[HSE06+D3] TeAsBr [C2/m]: unit cell dimension a = 13.44 angstrom, lattice constant b = 3.926 angstrom, c-axis lattice parameter = 8.709 angstrom, density = 5.430 g/cc, mean nearest-neighbour distance = 2.717 angstrom, conventional-cell β = 131.2 degrees
[r²SCAN] CsNiO₂ [No. 63], no spin: unit cell dimension a = 5.332 angstrom, lattice constant b = 12.12 angstrom, c-axis lattice parameter = 5.385 angstrom, density = 4.267 g/cc, mean nearest-neighbour distance = 2.099 angstrom
[HSE] InAl₅P₂As₄ [No. 156], at 1.5 GPa: unit cell dimension a = 3.986 angstrom, c-axis lattice parameter = 19.58 angstrom, density = 3.768 g/cc, mean nearest-neighbour distance = 2.416 angstrom, shortest As–neighbor distance in the first coordination shell = 2.423 angstrom, maximum first-shell bond length around arsenic = 2.607 angstrom
[GGA-PBEsol] BaCaFeN2 [C2/m]: unit cell dimension a = 12.15 angstrom, lattice constant b = 4.935 angstrom, c-axis lattice parameter = 8.140 angstrom, density = 4.649 g/cc, mean nearest-neighbour distance = 2.090 angstrom, conventional-cell β = 130.1 degrees
[r²SCAN] SnTiSe₄ [No. 112], at 3 GPa: unit cell dimension a = 5.521 angstrom, c-axis lattice parameter = 10.55 angstrom, density = 4.980 g/cc, mean nearest-neighbour distance = 2.410 angstrom, shortest Se–neighbor distance in the first coordination shell = 2.387 angstrom, maximum first-shell bond length around selenium = 2.528 angstrom
[HSE06+D3] C₁₄H₁₂Cl₆Si₂ [No. 2], at 1 GPa: unit cell dimension a = 6.211 angstrom, lattice constant b = 8.467 angstrom, c-axis lattice parameter = 9.250 angstrom, density = 1.746 g/cc, mean nearest-neighbour distance = 1.316 angstrom, shortest H–neighbor distance in the first coordination shell = 1.080 angstrom
[r²SCAN] InGaAlAs3 [I4mm]: unit cell dimension a = 3.661 angstrom, c-axis lattice parameter = 19.35 angstrom, density = 5.587 g/cc, mean nearest-neighbour distance = 2.532 angstrom
[r²SCAN] YSc₂In₂N₅ [No. 160], +1% uniaxial strain along [0001]: unit cell dimension a = 3.294 angstrom, c-axis lattice parameter = 40.39 angstrom, density = 6.279 g/cc, mean nearest-neighbour distance = 2.314 angstrom, shortest In–neighbor distance in the first coordination shell = 2.331 angstrom, maximum first-shell bond length around indium = 2.351 angstrom
[HSE06+D3] CF₄ phase II, at 6 GPa: unit cell dimension a = 7.843 angstrom, lattice constant b = 3.849 angstrom, c-axis lattice parameter = 7.489 angstrom, density = 2.940 g/cc, mean nearest-neighbour distance = 1.321 angstrom, shortest F–neighbor distance in the first coordination shell = 1.320 angstrom [measured: CF4 (C2/c): a = 8.435, b = 4.32, c = 8.48 Å (diffraction, on the paper's own axes)]
[r²SCAN] VMo₈ [No. 139], +0.8% biaxial strain in the (001) plane: unit cell dimension a = 9.468 angstrom, c-axis lattice parameter = 3.117 angstrom, density = 9.728 g/cc, mean nearest-neighbour distance = 2.711 angstrom, shortest V–neighbor distance in the first coordination shell = 2.709 angstrom, maximum first-shell bond length around vanadium = 2.709 angstrom
[r²SCAN+D3(BJ)] C₁₈H₁₂CuS₁₂ [No. 2], +1.5% biaxial strain in the (010) plane: unit cell dimension a = 6.459 angstrom, lattice constant b = 7.235 angstrom, c-axis lattice parameter = 12.21 angstrom, density = 2.055 g/cc, mean nearest-neighbour distance = 1.373 angstrom, shortest S–neighbor distance in the first coordination shell = 1.709 angstrom
[r²SCAN] BaMgZnGa₂ [No. 22]: unit cell dimension a = 6.502 angstrom, lattice constant b = 11.17 angstrom, c-axis lattice parameter = 19.54 angstrom, density = 5.145 g/cc, mean nearest-neighbour distance = 2.824 angstrom